According to HSE06, La5Pt2Bi3Sb2 (lanthanum platinum bismuth antimonide) (space group P-3m1) has a computed bandgap energy of 0.00 eV. At the DD-r²SCANH with spin-orbit coupling level, scheelite-type lutetium orthovanadate shows a computed bandgap energy of 4.81 eV. Experimentally, LuVO4 (I41/amd) has a band gap of 3.79 eV (normal-incidence reflectance maximum). At the HSE06 level, HfZr3O8 (hafnium zirconium oxide) (space group P-4m2) shows a computed bandgap energy of 5.60 eV. According to HSE06, Ag2Al2Te3S (space group C2) has a computed bandgap energy of 2.16 eV.